Calculated properties

Formula, Symmetry, System, Method, Remark, Result, observed
BiNbLi2O6 (11-20), R-3, 5.2 Å film, BLYP, -, E_vac − E_CBM 5.32 eV, -
NaSbSeTe, Pmn21, "two-dimensional structure, 2 layers", HSE06, "doubtful: the k-mesh, or the interpolation on it, may be too coarse", E_vac − E_CBM 4.65 eV, -
α-quartz SiO2, P3221, "(0001) surface, 10.9 Å film", r2SCAN, doubtful: it includes the strain energy of another functional's geometry, surface energy per unit area 2.50 J m-2, "SiO2 (quartz, P3121): mean surface energy = 0.78 J/m² (powder)"
WTaN2 (100), Imm2, 7.3 Å film, PBE, -, WF 4.56 eV, -
Sr2HfRuO6, I4/m, "F substituting for O (6-fold site), 4.17% F", BLYP, -, N(E) within ~0.4 eV of EF 0.310 states/eV per atom; spin polarization P close to the Fermi level -67.27 %; net spin magnetisation per cell 7 μB; largest local spin magnetic moment μ_spin 1.243 μB, -
zabuyelite (Li2CO3), C2/c, "(001) surface, 8.7 Å film", PBE0@PBE, -, theoretical band gap 7.44 eV, "bulk Li2CO3 (C2/c): optical gap = 7.5 eV (roughly, between 7.1 and 7.6 eV by the onset's assumed shape, at 295 K, by reflection electron energy loss spectroscopy)"
ReZrSi, P31m, -, PBEsol, -, N(E) within ~0.4 eV of EF 0.270 states/eV per atom, -
Ge3Si, R3m, "Sb dopant on a Ge site (next to 1 Ge and 3 Si), 1 in 21", revPBE, doubtful: it includes the strain energy of another functional's geometry, ΔE_sub 0.91 eV, -
delafossite AlCuO2, R-3m, "Si dopant on an Al site, 1 in 7", PBEsol, -, ΔE_sub 2.66 eV, -
orthorhombic ZnSb (010), Pbca, 11.5 Å film, PBEsol, -, ionization potential 4.39 eV, -
PbCdS2, R-3m, "(11-20) surface, 8.0 Å film", PBE+D3, -, theoretical band gap 1.21 eV, -
AlGa2InP4, Pm, -, PBEsol, -, average volume per atom 21.4 A^3/atom, -
Ru, -, "slab model of the (0001) surface, about 9 Å thick", PBE, -, WF 5.01 eV, -
PtSc2Li, Fm-3m, "Y dopant on a Sc site, 1 in 16", SCAN, doubtful: it includes the strain energy of another functional's geometry, ΔE_sub 0.35 eV, -
Ni3S4, Fd-3m, "neutral S vacancy, 28-atom cell, Ni-rich", PBEsol, -, E_f 0.71 eV, -
Ni4MoW (100), C2/m, 15.2 Å film, PBEsol, -, N(E) within ~0.2 eV of EF 0.911 states/eV per atom, -
Sn3GeO8, Cmmm, "neutral O vacancy (site 1 of 3), 24-atom cell, from the pure elements", MACE-MPA-0 (machine-learned potential), -, E_f 4.13 eV, -
Ti2CO2, I-4m2, "P substituting for C, 1 in 5", PBE+D3(BJ), -, ΔE_sub -1.40 eV, -
SrPbRu2O6, I-42m, -, SevenNet-0 (machine-learned potential), -, average volume per atom 12.6 A^3/atom, -
SnGe7, P3m1, "neutral Sn-on-Ge antisite (site 3 of 7), 32-atom cell", r2SCAN, -, theoretical gap between the highest occupied and lowest unoccupied levels 0.000 eV, -
3R-MoS2, R3m, "two-dimensional structure, 3 layers", PBE+D3(BJ), doubtful, ionization potential 5.32 eV, "MoS2 (2H monolayer, P63/mmc): ionisation energy = 6.02 eV (monolayer, UPS)"
Cu2Co, -, "slab model of the (001) surface, about 11 Å thick", r2SCAN, -, net spin moment 0.60 μB per atom, -
SiGeO4, Cmmm, "(100) surface, 9.2 Å film", PBE, -, E_vac − E_CBM 5.58 eV, -
SiGe3C4, -, sheet, revTPSS, -, E_vac − E_CBM 2.62 eV, -
rhombohedral graphite (C), R-3m, -, r2SCAN, "doubtful: the k-points may have missed a band edge, or a crossing of bands", theoretical gap between the highest occupied and lowest unoccupied levels 0.117 eV, -
wurtzite GaP (10-10), -, 6.6 Å film, rSCAN, -, theoretical lowest direct band-gap energy E_dir 1.969 eV, "GaP (wurtzite, P63mc): band gap = 2.13 eV (nanostructure, 4 K)"
Cd2H3F, Pn-3m, -, r2SCAN, -, average volume per atom 11.7 A^3/atom, -
MoWReO9, P2/m, -, LAK, -, N(E) within ~0.4 eV of EF 0.136 states/eV per atom, -
TiZrS3Se, P3m1, "Cl dopant on a S site (site 2 of 3), 1 in 12", PET-MAD-S 1.6 (machine-learned potential), doubtful: it includes the strain energy of another functional's geometry, ΔE_sub -0.69 eV, -
In6P4SbAs, Cm, -, PET-MAD-S 1.6+D3(BJ) (machine-learned potential), -, B0 61 GPa, -
SnPb5Ge6Si8, Pm, -, LDA, doubtful: it includes the strain energy of another functional's geometry, ΔE_mix vs. Cm Sn3Ge3Si4 and Cm Pb3Ge3Si4 0.372 meV per atom, -
Janus SnSSe, P3m1, "two-dimensional structure, 3 layers", HSE06@PBE, doubtful, E_vac − E_CBM 4.85 eV, -